Calculated properties

A neutral Hf interstitial in η-Hf3N2 in R-3m (35-atom cell) was studied in DFT (PBE), where its largest displacement magnitude among host-lattice atoms equals 0.317 angstrom.
the beta-HgS(110) surface in #216 (10.4 Å film) was studied in DFT (PBE), where its VBM depth below vacuum equals 5.62 eV. In experiments on HgS (phase not stated), the ionisation energy is 5.9 eV (photoelectric threshold).
Within optB86b-vdW, the ferroelectric LiNbO<sub>3</sub>(11-20) surface in #161 (7.6 Å film) (remark: doubtful: it includes the strain energy of another functional's geometry) is found to have a surface formation energy of 1.38 J/m².
Within AM05, monoclinic RbH<sub>2</sub>PO<sub>4</sub> in #11 is found to have an average volume per atom of 13.3 Å3/atom. As measured, RbH2PO4 (P21/m) has a volume of 13.58 Å³/atom (diffraction).
Within DFT-LDA, the (110) surface of cubic K3Sb in Fm-3m (17.4 Å film) is found to have an electron affinity of 2.48 eV. As measured, K3Sb (cubic, Fm-3m) has an electron affinity of 0.9 eV (p-type photocathode).
trigonal ordered CdS<sub>0.75</sub>Se<sub>0.25</sub> in #156 was studied in MS2, where its calculated maximum bandgap in the neighbourhood of the Fermi energy equals 1.153 eV and its calculated gap between the highest occupied and lowest unoccupied levels equals 1.153 eV.
Within r2SCAN+D3(BJ), a neutral nitrogen interstitial in rhombohedral Ti<sub>8</sub>C<sub>5</sub> in #166 (26-atom cell) (remark: doubtful: the average over energy may be far from the value at the Fermi level itself, and can even change the other way) is found to have an electronic density of states near the Fermi level (within about 0.4 eV) of 0.427 states/eV per atom.
Within DFT (PBE), the (100) surface of SnSb in I-4m2 (5.9 Å film) is found to have an electronic density of states near the Fermi level (within about 0.2 eV) of 0.509 states/eV per atom.
A neutral As vacancy in InGaNAs in P3m1 (36-atom cell, from the pure elements) was studied in DFT (PBE) (remark: doubtful: it includes the strain energy of another functional's geometry), where its formation energy equals 1.24 eV.
orthorhombic LaYO<sub>2</sub>I<sub>2</sub> in #74 was studied in PBE+D3(BJ), where its calculated energy band gap equals 3.54 eV.
Within PBE+D3(BJ), a neutral In vacancy in InGaTe2 in P-6m2 (32-atom cell) is found to have an average outward displacement of the defect's nearest neighbors of -0.622 angstrom and a largest displacement magnitude among host-lattice atoms of 0.992 angstrom.
The (010) surface of ZrTiSi2 in Pmc21 (10.4 Å film) was studied in DFT (PBE), where its surface formation energy equals 2.26 J/m².
monoclinic ZrTiMoN<sub>3</sub> in #6 was studied in vdW-DF-cx (remark: doubtful: it includes the strain energy of another functional's geometry), where its E<sub>form</sub> equals -1.45 eV per atom.
Within PET-OMat-S (machine-learned potential), monoclinic Fe<sub>2</sub>MoNi<sub>2</sub> in #12 is found to have a bulk modulus B<sub>0</sub> of 190 GPa.
Within DFT-LDA, the neutral titanium vacancy (next to 2 C and 4 N) in monoclinic Ti<sub>5</sub>CN<sub>4</sub> in #12 (30-atom cell) is found to have an electronic density of states near the Fermi level (within about 0.4 eV) of 0.304 states/eV per atom.
the orthorhombic Fe<sub>3</sub>Ni<sub>2</sub>(001) surface in #71 (19.7 Å film) was studied in DFT (PBEsol), where its surface formation energy equals 2.54 J/m².
Within PBEsol+D3, a sheet of Al2SeS in R3m (2 layers) (remark: doubtful) is found to have a VBM depth below vacuum of 5.80 eV.
Within PW91, the cubic TaC(110) surface in #216 (5.0 Å film) (remark: doubtful) is found to have an electronic density of states near the Fermi level (within about 0.2 eV) of 0.277 states/eV per atom.
cubic SrTiO<sub>3</sub> in #221 was studied in PET-MAD-S 1.6+D3(BJ) (machine-learned potential), where its average volume per atom equals 11.8 Å3/atom. When SrTiO3 (Pm-3m) is measured, the volume is 11.85 Å³/atom (diffraction).
Aluminum-site tin in C11b FeAl<sub>2</sub> (1 in 18) was studied in DFT (PBEsol), where its total spin magnetic moment of the cell equals 1 μB and its maximum spin magnetic moment on a single atom equals 0.185 μB.
Within SevenNet-l3i5 (machine-learned potential), the neutral copper vacancy in orthorhombic La<sub>2</sub>CuO<sub>4</sub> (28-atom cell, from the pure elements) is found to have a formation energy of 0.76 eV.
the WC-type NbN(11-20) surface in #187 (7.3 Å film) was studied in DFT (PBEsol), where its electron work function equals 4.12 eV. In experiments on NbN (phase not stated), the work function is 3.92 eV.
Within BLYP, the orthorhombic InI(001) surface in #63 (11.7 Å film) is found to have a VBM depth below vacuum of 4.91 eV.
LiSbSe2 in I41/amd was studied in WC, where its calculated energy band gap equals 0.00 eV.
Antimony-site tin in cubic CsSbO<sub>3</sub> in #221 (25% Sn) was studied in MS2, where its calculated gap between the highest occupied and lowest unoccupied levels equals 0.000 eV.
Within PBE+D2, a two-dimensional crystal of triclinic Mo<sub>3</sub>Se<sub>2</sub>S<sub>4</sub> in #1 (1 layer) (remark: doubtful: it includes the strain energy of another functional's geometry) is found to have an E<sub>form</sub> of -0.77 eV per atom.
the D022 TaPd<sub>3</sub>(100) surface in #139 (7.9 Å film) was studied in DFT (PBE), where its electronic density of states near the Fermi level (within about 0.2 eV) equals 0.840 states/eV per atom.
the orthorhombic ScPdZn(100) surface in #63 (4.3 Å film) was studied in r2SCAN meta-GGA, where its electron work function equals 3.98 eV.
triclinic SiGeS<sub>4</sub>O<sub>12</sub> in #2 was studied in HSE06@PBE, where its calculated energy band gap equals 5.65 eV.
Within DFT (PBEsol), rhombohedral ScGaO<sub>3</sub> in #161 is found to have a total (electronic + ionic) dielectric constant of 18.0.
Within DFT-LDA, a two-dimensional crystal of rhombohedral PbSiAs<sub>2</sub> in #160 (2 layers) (remark: doubtful) is found to have an electron work function of 4.01 eV.
The (001) surface of LaNiBN in P4/nmm (22.4 Å film) was studied in RPBE, where its electron work function equals 2.01 eV.